r2SCAN+SOC predicts that a neutral Hf-on-Ta antisite in HfTa2NbC4 in C2/m (32-atom cell, from the pure elements) (remark: doubtful: it includes the strain energy of another functional's geometry) has an energy of formation of -0.80 eV. PBE gives a substitutional Bi impurity at the Si site in orthorhombic PtPdGeSi in Pmn21, no. 31 (with 25% bismuth) a density of states N(E) averaged over approximately E_F ± 0.4 eV of 0.332 states/eV per atom. LAK gives orthorhombic HfPtSi (010) in Pnma, no. 62 (7.7 Å thick film) (remark: doubtful: it includes the strain energy of another functional's geometry) a surface energy σ of 2.24 J m⁻². PBE gives rock salt scandium monoselenide (001) (8.1 Å thick film) a work function Φ of 2.95 eV. rev-vdW-DF2 gives a free-standing 2D crystal of alpha-germanium monoselenide (2-layer stack) a conduction band minimum below the vacuum level of 3.73 eV. In the lab, GeSe (Pnma) shows an electron affinity of 4.27 eV (ionisation energy less the band gap). PBE gives a substitutional Ge impurity at the Al site in monoclinic W2AlGaB2 in C2, no. 5 (1 out of 5) a substitution energy E_sub of 1.16 eV. LDA gives a substitutional Cu impurity at the Ir site in tetragonal Zr2Ir in I4/mcm, no. 140 (1 out of 8) (remark: doubtful: it includes the strain energy of another functional's geometry) a substitution energy E_sub of 1.56 eV. PBEsol gives C substituting for N in δ′-Ti2N in I41/amd (1 in 10) a density of states N(E) averaged over approximately E_F ± 0.4 eV of 0.474 states/eV per atom. PBE predicts that cubic zirconium oxysulfide has an average volume per atom of 15.8 Å3/atom. As measured, it has a volume of 15.40 Å³/atom (diffraction). PBE predicts that hexagonal ZrTiGe2 (11-20) in P-6m2, no. 187 (5.9 Å thick film) has a work function Φ of 4.02 eV. PBE gives monoclinic Pd5Cu2 (100) in C2/m, no. 12 (16.4 Å thick film) a calculated VBM–CBM gap of 0.00 eV. PBEsol predicts that monoclinic RhCo (001) in C2/m, no. 12 (3.9 Å thick film) has a total magnetic moment per atom of 1.33 Bohr magnetons per atom. PBEsol predicts that zinc blende SnSi has a mass per unit volume of 4.519 g/cc, an average nearest-neighbor distance of 2.597 Å, a Si–neighbour distance averaged over the 4 closest atoms of 2.597 Å and a Sn–neighbour distance averaged over the 4 closest atoms of 2.597 Å. LDA gives a free-standing 2D crystal of 6H-cadmium(II) iodide in P-3m1, no. 164 (1-layer) a cleaving energy of 0.13 J m⁻². PBE predicts that a (001) film of MoPt2 (about 12 Å thick, with Pd for the outermost Pt) has a work function Φ of 4.84 eV. PBEsol predicts that Cl substituting for Te in rock-salt PbTe in Fm-3m (1 in 16) has a calculated largest gap near E_F of 0.221 eV and a calculated energy gap between occupied and unoccupied states of 0.000 eV. Experiment gives undoped PbTe (Fm-3m) a band gap of 0.3 eV (298 K).